First-principles data

PaAgNa<sub>2</sub>Cl<sub>8</sub> (No. 10) by r2SCAN+rVV10 shifted to the HSE06 gap -> refractive index at long wavelengths 1.79, electronic permittivity 3.21, refractive index at 589 nm 1.88, birefringence at long wavelengths 0.094, birefringence at 589 nm 0.203, onset of direct absorption at 1 per μm 2.39 eV
Au<sub>2</sub>Pd<sub>3</sub>B (No. 71) by r2SCAN (remark: metallic, and in good metals electrons carry most of the heat) -> bulk over shear modulus 5.50, longitudinal sound speed 3.82 km/s, transverse sound speed 1.46 km/s, mean sound speed 1.66 km/s, Debye temperature 201 K, minimum lattice thermal conductivity 0.62 W/(m K)
ScH<sub>2</sub>Br<sub>3</sub> (No. 194) by r2SCAN+rVV10 -> calculated band gap 2.1 eV
InY<sub>2</sub>Si<sub>2</sub> (No. 127) by r2SCAN -> resistivity times mean free path along worst axis 23.8 ×10⁻¹⁶ Ω m²
Hf<sub>3</sub>PdS<sub>6</sub> (No. 148) by r2SCAN -> colour CIELAB (L*) 59, colour CIELAB (a*) 7, colour CIELAB (b*) -4, colour CIELAB (C*) 8
Ac<sub>2</sub>SeSF<sub>2</sub> (No. 164) by r2SCAN -> electron density of states mass 0.41 m_e, effective density of conduction states at 300 K 6.5e+18 per cm³, distance to the next conduction band 1.65 eV, hole mass 0.99 m_e, hole density of states mass 1.0 m_e, effective density of valence states at 300 K 2.6e+19 per cm³
HfZr2Fe9 (R-3m) by r2SCAN -> net magnetic moment 1.5 μB per atom
MnNa<sub>2</sub>F<sub>5</sub> (No. 14) by HSE06 -> calculated band gap 4.1 eV
Al<sub>3</sub>PdBa<sub>2</sub> (No. 194) by r2SCAN -> quadrupole coupling size (Pd) 82.9 MHz, highest NQR line (Pd) 24.9 MHz, field gradient Vzz (Al) -1.16 ×10²¹ V/m², field gradient's asymmetry (Al) 0.40, quadrupole coupling size (Al) 4.11 MHz, highest NQR line (Al) 1.20 MHz
Sn<sub>2</sub>Ti<sub>3</sub>HfC<sub>2</sub> (No. 156) by r2SCAN -> interband ε2 (0.5 eV) 29, interband ε2 (0.75 eV) 39, interband ε2 (1 eV) 23, interband ε2 (1.25 eV) 17, interband ε2 (1.5 eV) 17, interband ε2 (2 eV) 17
La<sub>3</sub>VO<sub>8</sub>H<sub>3</sub> (No. 11) by r2SCAN+U -> other spins edge below the valence band top 1.85 eV, other spins edge above the conduction band bottom 0.62 eV
Au<sub>2</sub>Cu<sub>3</sub> (No. 71) by r2SCAN -> mean Bader basin volume (Cu) 11.4 Å³, mean Bader basin volume (Au) 18.0 Å³
CrPSe3 (Pnma) by r2SCAN+rVV10 -> volume 22 Å³ per atom
WTaB<sub>2</sub> (No. 38) by r2SCAN -> bulk modulus 330 GPa [observed: Ta0.5W0.5B (alloy, Cmcm): bulk modulus = 337 GPa (radial X-ray diffraction in a diamond-anvil cell)]
SbP<sub>2</sub>O<sub>6</sub>F<sub>2</sub> (No. 147) by r2SCAN+rVV10 -> electron density of states mass 4.7 m_e, effective density of conduction states at 300 K 2.5e+20 per cm³, distance to the next conduction band of its spin 3.85 eV, hole mass 18 m_e, hole density of states mass 23 m_e, effective density of valence states at 300 K 2.8e+21 per cm³
Pt<sub>2</sub>Hf<sub>3</sub>Mg (No. 26) by r2SCAN -> mean Bader basin volume (Mg) 6.5 Å³, mean Bader basin volume (Hf) 15.4 Å³, mean Bader basin volume (Pt) 33.5 Å³
AuCoNa<sub>2</sub>O<sub>4</sub> (No. 38) by r2SCAN+U -> mean electron effective mass 2.10 electron masses
AgLi<sub>6</sub>Br<sub>8</sub> (No. 225) by r2SCAN -> magnetisation 0.035 T, spin polarisation at Fermi level -96 %
Os<sub>2</sub>NaCs<sub>3</sub>O<sub>9</sub> (No. 194) by r2SCAN shifted to the HSE06 gap -> refractive index at 589 nm (across c) 2.23, refractive index at 589 nm (along c) 0.22
C<sub>14</sub>H<sub>12</sub>CdN<sub>4</sub>O<sub>2</sub>S<sub>2</sub> (No. 2) by r2SCAN+rVV10 -> nearest neighbours (O–H) 0.99 Å, nearest neighbours (C–H) 1.08 Å, nearest neighbours (C–N) 1.17 Å, nearest neighbours (C–O) 1.37 Å, nearest neighbours (C–S) 1.63 Å, nearest neighbours (Cd–N) 2.25 Å
IrLaSiN (No. 129) by r2SCAN -> reflectance (450 nm) 35 %, reflectance (550 nm) 29 %, reflectance (633 nm) 29 %, reflectance (650 nm) 30 %
Sc3IrC4 (Immm) by r2SCAN -> wavelength (dip in reflectance) 650 nm, reflectance (dip in reflectance) 37 %
Ba2IrPtN (P4/mmm) by HSE06 -> calculated band gap 0.0 eV
ThNa<sub>2</sub>F<sub>6</sub> (No. 150) by r2SCAN -> field gradient Vzz (Na) 0.83 ×10²¹ V/m², field gradient's asymmetry (Na) 0.00, quadrupole coupling size (Na) 2.08 MHz, highest NQR line (Na) 1.04 MHz, field gradient Vzz (Th) -1.43 ×10²¹ V/m², field gradient's asymmetry (Th) 0.00
SrCaCoO4 (P-1) by r2SCAN+U -> net magnetic moment 0.0 μB per atom
SnMnBaF<sub>6</sub> (No. 143) by r2SCAN+U -> gap slope with pressure -30.5 meV/GPa, calculated gap slope with log volume 1.49 eV, calculated least direct gap slope with log volume 1.51 eV, log moment slope with log volume 0.00, hydrostatic bulk modulus 49.1 GPa
ErCu2Ge2 (I4/mmm) by r2SCAN -> daylight through a 10 nm film 31 %, width of hyperbolic range 0.00 eV, mean interband ε2 from 800 to 2500 nm 28
C<sub>12</sub>H<sub>9</sub>GdN<sub>2</sub>O<sub>8</sub> (No. 9) by r2SCAN+rVV10 shifted to the HSE06 gap -> refractive index at 589 nm (at 18° from c) 1.62, refractive index at 589 nm (at 11° from a) 2.07, refractive index at 589 nm (along b) 2.18
PtSc<sub>3</sub>O (No. 63) by r2SCAN -> permittivity at 633 nm (ε1) -2.2, permittivity at 633 nm (ε2) 14
Mo<sub>3</sub>Ti<sub>3</sub>Ge<sub>2</sub>Si (No. 189) by r2SCAN -> formation energy -0.5 eV per atom
ScPbLiO<sub>4</sub> (No. 74) by r2SCAN -> field gradient Vzz (Sc) -2.37 ×10²¹ V/m², field gradient's asymmetry (Sc) 0.86, quadrupole coupling size (Sc) 12.6 MHz, highest NQR line (Sc) 2.49 MHz
FeNiN (No. 123) by r2SCAN + spin-orbit coupling -> magnetic anisotropy constant -3.29 MJ/m³, magnetic anisotropy energy -0.60 meV per magnetic atom, spin magnetisation 1.15 T